LDA predicts that Sc$_3$GeN$_2$ in P6$_3$/mmc (at 6 GPa) has a calculated band gap of 0.00 eV.
LDA gives ordered Hf$_{1.5}$Ti$_{0.5}$CS in P3m1 a calculated band gap of 0.00 eV.
HSE06 gives Ni$_4$SnS$_4$ in I$\bar{4}$2m a calculated band gap of 0.00 eV.
r2SCAN predicts that CoCeGeH in P4/nmm (-0.8% biaxial strain in the (110) plane) has a calculated band gap of 0.00 eV.
LDA gives BN in P$\bar{6}$m2 a calculated band gap of 4.17 eV. When it is measured, the optical gap is 6.04 eV (deep-UV cryogenic micro-photoluminescence of the exciton).
HSE06 predicts that MnTl$_2$SiS$_4$ in I$\bar{4}$2m has a calculated band gap of 1.48 eV.
HSE06 predicts that In$_4$Cu$_5$Pt in P3m1 has a calculated band gap of 0.00 eV.
r2SCAN gives SnHgCu$_2$S$_2$Te$_2$ in C2 a calculated band gap of 0.00 eV.
HSE03 gives OsZr$_2$Si$_2$ in C2/m (on the lattice of Zr2FeSi2) a calculated band gap of 0.00 eV.
PBEsol predicts that AlAu$_4$Ag$_4$ in Cm (-2% biaxial strain in the (001) plane) has a calculated band gap of 0.00 eV.
WC gives InMg$_2$SrGe in I4mm a calculated band gap of 0.00 eV.
DD-r2SCANH gives cassiterite (SnO$_2$) a calculated band gap of 3.86 eV. In experiments on it, the band gap is 3.6 eV (bulk).
PBEsol predicts that MnGe$_3$Te$_4$ in R$\bar{3}$m has a calculated band gap of 0.00 eV.
DD-r2SCANH gives Sr$_2$SiS$_4$ in P2$_1$/m a calculated band gap of 4.69 eV. In experiments on it, the optical gap is 4.35 eV (roughly, the onset of absorption, at an unstated temperature, by diffuse reflectance, on a powder).
MGGAC predicts that CuPt$_6$Cr in Fm$\bar{3}$m (at 2 GPa) has a calculated band gap of 0.00 eV.
HSE06 predicts that Y3Sc3AsSe5 in Cm has a calculated band gap of 0.00 eV.